Simulation summary

According to DFT-PBEsol, orthorhombic BaCl2 [Pnma] (remark: doubtful) has a hole mass (harmonic mean over directions) of 1.117 m_e.
According to PET-OMat-S (machine-learned potential), wurtzite ZnTe [P63mc] has a volume of 29.6 Å³/atom. In the lab, it shows a volume of 27.59 Å³/atom (diffraction).
At the PET-OMAD-S (machine-learned potential) level, RbLiO [P4/nmm] (remark: doubtful: it relaxed to a cell whose proportions differ from the given one's by over 8%; without LO-TO splitting) shows a highest zone-center phonon frequency of 558 cm-1.
At the DFT-PBEsol level, HfPtSi [F-43m] shows a static dielectric constant of 19.1.
At the DFT-PBEsol level, Ti2CSn MAX phase [P63/mmc] shows a lattice constant a of 3.140 Å, a lattice constant c of 13.63 Å, a density of 6.463 g/cm³ and a mean distance to the nearest neighbour of 2.325 Å. Measurements on it find a = 3.16, c = 13.67 Å (MAX phase) and a density of 6.36 g/cm³.
According to DFT-PBEsol, YGaN2 [P-4m2] has a long-wavelength refractive index (mean over directions) of 2.684.
At the PBE+D4 level, zinc-blende aluminium arsenide (-1.6% biaxial strain in the (110) plane) (remark: doubtful: the result may have an error that comes from the set-up or the analysis) shows a mean electron effective mass of 0.33 m_e. As measured, unstrained AlAs (F-43m) has an electron mass of 0.71 m_e (density-of-states, X minimum).
According to DFT-PBEsol, InAl2NAs2 [I-4m2] (-1% biaxial strain in the (001) plane) (remark: without LO-TO splitting) has a highest zone-center phonon frequency of 444 cm-1.